Simulation summary

GaAl5Sb6 [Cm]; HSE06@PBE; calculated Eg^dir: 1.429 eV
rhombohedral CuCrS2 [R3m], +1% isotropic strain within the (0001) plane; GGA-PBEsol; maximum atom-resolved spin moment: 2.619 μB; E_strained − E_unstrained: 1.253 meV atom⁻¹; vs measured: unstrained CuCrS2 (R3m): ordered moment = 2.37 μB (for Cr, by neutron diffraction)
tetragonal CaZrO3 [P4mm]; GGA-PBEsol (remark: doubtful: the cell is unstable against strain in DFT); elastic stiffness coefficient c11: 238.8 GPa; elastic stiffness coefficient c12: 59.67 GPa; elastic stiffness coefficient c13: 94.44 GPa; elastic stiffness coefficient c33: 139.5 GPa; elastic stiffness coefficient c44: -6.91 GPa
GeSiBi2Cl2 [Pmm2]; DFT-LDA; calculated energy band gap: 0.0 eV
rhombohedral ScInN2 [R-3m]; GGA-PBE; direction-averaged hole mass mh (harmonic mean): 0.424 m_0
trigonal CdCuO2 [P3m1], uniaxial strain ∥ [0001]: +0.8%; RPBE+D3; D(E) averaged from about 0.2 eV below to about 0.2 eV above EF: 0.607 states/eV per atom; spin polarisation of the electronic states near the Fermi level: -35.33 %; maximum atom-resolved spin moment: 0.493 μB
VTe2, 2D sheet; GGA-PBEsol; mean in-plane stiffness (2D Young's modulus): 50.35 N/m; maximum atom-resolved spin moment: 0.877 μB
trigonal HfSi3C2Ge2 [P3m1], at p = 4 GPa; MACE-MPA-0 (machine-learned potential); V/N: 15 Å³/atom